Simulation summary

compound  space group  theory  result  lab value
KHgPuSe3  #63  r2SCAN+rVV10  ΔHf -1.29 eV/atom  -
ZrNb2AlB8  #191  r²SCAN  modulus of rigidity 173 GPa; Young modulus 419 GPa; Poisson ratio (ν) 0.21; theoretical density 5.79 g cm⁻³; bulk modulus B 241 GPa; universal anisotropy index A^U 0.65  -
Ta3Mo2B6  #65  r²SCAN  ε1 at 633 nm -3.3; Im(ε) at 633 nm 20  -
KMnScS3  Cmcm  HSE06  calculated bandgap 2.79 eV  -
V2Co3Ni  #65  r²SCAN  highest spin moment in any atom-centred sphere 1.23 μB  -
LiFeW2O8  #15  HSE06  largest magnitude of the magnetisation integrated over one Fe-centred atomic sphere 4.04 μB; largest magnitude of the magnetisation integrated over one O-centred atomic sphere 0.10 μB  ordered moment 4.2 μB (for Fe, give or take 0.1, the amplitude of a nearly circular cycloid, at 5 K, by neutron diffraction, on a powder)
M-type HoTaO4  -  r²SCAN  stiffness coefficient c11 301 GPa; stiffness coefficient c12 90.0 GPa; stiffness coefficient c13 159 GPa; stiffness coefficient c22 257 GPa; stiffness coefficient c23 101 GPa; stiffness coefficient c33 306 GPa  -
Y4RhAl12  Im-3m  r²SCAN  main component Vzz of the EFG tensor at Y 3.39 ×10²¹ V/m²; EFG asymmetry parameter η at the Y site 0.00; main component Vzz of the EFG tensor at Rh 0.00 ×10²¹ V/m²  -
DyZnGa  #194  r²SCAN  abs(CQ) for Ga 17.7 MHz; highest Ga NQR frequency 8.84 MHz  -
Na2NiRh2Se6  C2/m  r²SCAN  Ni 3d orbital occupancy per atom 8.5; mean energy of the filled nickel 3d states measured from the valence band edge -2.48 eV; Rh 4d orbital occupancy per atom 7.9; mean energy of the filled rhodium 4d states measured from the valence band edge -2.25 eV; Se 4p orbital occupancy per atom 4.5; mean energy of the filled selenium 4p states measured from the valence band edge -2.96 eV  -
TlBr2  #88  r2SCAN+rVV10  electron band mass 0.83 m_0  -
Mg5ZnGa2  #194  r²SCAN  abs(CQ) for Ga 3.38 MHz; highest Ga NQR frequency 1.69 MHz  -
Pt6AuZn5  #71  r²SCAN  N(EF) 0.24 per eV per atom  -
C2H4LiNaO5  #2  r2SCAN+rVV10  H 1s orbital occupancy per atom 0.6; mean energy of the filled hydrogen 1s states measured from the valence band edge -5.63 eV; C 2p orbital occupancy per atom 2.0; mean energy of the filled carbon 2p states measured from the valence band edge -5.54 eV; O 2p orbital occupancy per atom 4.8; mean energy of the filled oxygen 2p states measured from the valence band edge -2.78 eV  -
Nb12CuSn3  #47  r²SCAN  ΔHf -0.13 eV/atom  -
La4As3Se  #13  r2SCAN+rVV10  mean atoms-in-molecules (AIM) charge on La 1.65 e; mean atoms-in-molecules (AIM) charge on As -1.73 e; mean atoms-in-molecules (AIM) charge on Se -1.40 e  -
ErZn3  #62  r²SCAN  unscreened free-carrier plasma energy ħω_p 3.89 eV; lowest principal unscreened plasma frequency 3.24 eV; lowest bulk plasmon energy 13.71 eV; quasi-static Q_LSPR (−ε1/ε2) at 633 nm 0.14; absorptance averaged over the solar spectrum in the opaque limit 39 %; T_vis of a 10 nm film 22 %  -
NaOsO3  Pnma  r²SCAN  hydrostatic pressure coefficient of the energy gap -3.4 meV/GPa; calculated hydrostatic deformation potential of the gap (dE_g/dlnV) 0.56 eV; calculated dE_g^dir/d ln V 0.14 eV; logarithmic volume derivative of the magnetic moment 0.41; bulk modulus B 167 GPa  bulk modulus 152 GPa (orthorhombic perovskite, synchrotron XRD compression to 41 GPa)
SrZrNi2As2  #194  r²SCAN  plasma energy 3.14 eV; Fermi velocity vF (rms) 4.54 ×10⁵ m/s; resistivity–mean free path product (ρλ) 23.8 ×10⁻¹⁶ Ω m²; minimum unscreened plasma frequency 0.91 eV; largest intraband plasma frequency 3.79 eV; best-axis ρλ 16.5 ×10⁻¹⁶ Ω m²  -
CsZnCl3  #12  r2SCAN+rVV10  effective mass of holes at an angle of 12° to [101] 1.1 m_0; mh* (∥ b) 3.6 m_0; effective mass of holes at an angle of 26° to [10−1] 12 m_0  -
EuBO3  P-1  r²SCAN  nearest-neighbour B–O distance 1.35 Å; nearest-neighbour Eu–O distance 2.26 Å  -
Ge2SeS  #11  GW (G0W0@r2SCAN)  calculated smallest direct gap 1.72 eV; QP renormalization factor Z_VBM 0.77; Z_CBM 0.78; calculated E_gap with SO coupling 1.71 eV; calculated spin-orbit-corrected direct band-gap energy 1.71 eV  Ge2SeS (alloy, Pnma): smallest direct gap 1.38 eV (polarised absorption and photoreflectance), band gap 1.38 eV (polarised absorption and photoreflectance)
LaRh2SnAs  #129  HSE06  calculated bandgap 0.00 eV  -
LaCuPH  #129  HSE06  calculated bandgap 0.00 eV  -
CrRh2  #139  r²SCAN  Cr 3d orbital occupancy per atom 4.9; occupied Cr 3d band center relative to the Fermi level -2.06 eV; Rh 4d orbital occupancy per atom 8.2; occupied Rh 4d band center relative to the Fermi level -2.85 eV  -
BaPd4In6  I-42m  r²SCAN  ΔHf -0.57 eV/atom  -
CsTlSeO4  #82  r2SCAN+rVV10  nearest-neighbour Se–O distance 1.65 Å; nearest-neighbour Tl–O distance 2.67 Å; nearest-neighbour Cs–O distance 2.99 Å  -
Li3USn2S6  #12  r2SCAN shifted to the HSE06 gap  refractive index (589 nm, nearly ⊥ ab plane) 2.78; index of refraction along b at a wavelength of 589 nm 3.31; refractive index at 589 nm in a direction 3° from the a axis 3.40  -
Cd2GeTe4  #82  r2SCAN+rVV10  V/N 32.8 Å³ per atom  -
Ba3IrO6  P4/mnc  HSE06  calculated bandgap 1.86 eV  -
MgMnAlS4  #74  HSE06  calculated band gap in one spin channel 2.96 eV  -
LaCu2O4  #88  r²SCAN  modulus of rigidity 51.7 GPa; Young modulus 140 GPa; Poisson ratio (ν) 0.35; theoretical density 6.51 g cm⁻³; bulk modulus B 153 GPa; universal anisotropy index A^U 1.4  -